| Formula | Space group | System | experimental value | Method | Remark | Work function [eV] |
|---|---|---|---|---|---|---|
| orthorhombic MnP₂V(010) | #31 | slab thickness = 5.3 Å | - | PBE | doubtful | 4.70 |
| monoclinic CoCu₃(001) | #15 | slab thickness = 5.3 Å | - | PBEsol | - | 4.78 |
| δ-NTi(110) | - | slab thickness = 10.4 Å | NTi (Fm-3m): work function 3.74 eV | PW91 | - | 2.81 |
| hexagonal AgLi₃(0001) | #194 | slab thickness = 9.3 Å | - | WC | - | 3.06 |
| AuCu3Sn4 | P-3m1 | (10-10) surface, 7.4 Å film | - | PBEsol | - | 4.20 |
| D03 Fe₃Ga(110) | #225 | slab thickness = 8.0 Å | - | PBEsol | - | 4.81 |
| GeSiW | - | (001)-oriented film, ~12 Å thick ({110} of the parent tetragonal lattice), outermost Ge replaced by Hf | - | PBEsol | - | 3.66 |
| orthorhombic PtSi₂Zr(100) | #31 | slab thickness = 8.1 Å | - | PBEsol | - | 4.19 |
| tetra-auricupride (AuCu) | - | (110) face, slab thickness = 16.0 Å | - | r2SCAN | - | 4.90 |
| orthorhombic BCCuRu(010) | #38 | slab thickness = 7.0 Å | - | r2SCAN | - | 4.82 |
| Cd3ZnO4 | C2/m | (010) surface, 8.2 Å film | - | r2SCAN | - | 4.94 |
| 3R-S₂Ta | - | 2D slab, 1 ML | S2Ta (P63/mmc): work function 5.6 eV | r2SCAN | - | 6.04 |
| tetragonal FeSb₄Ti(100) | #97 | slab thickness = 13.3 Å | - | PBE | - | 4.59 |
| fcc Rh(110) | - | slab thickness = 5.3 Å | work function 4.8 eV ((110) face) | PBEsol | - | 4.84 |
| tetragonal ordered W₀.₅Mo₀.₅Si₂(110) | #123 | slab thickness = 9.0 Å | - | PBE | - | 4.28 |
| TiSi2 | - | (001) film, about 11 Å thick | - | PBEsol | - | 3.75 |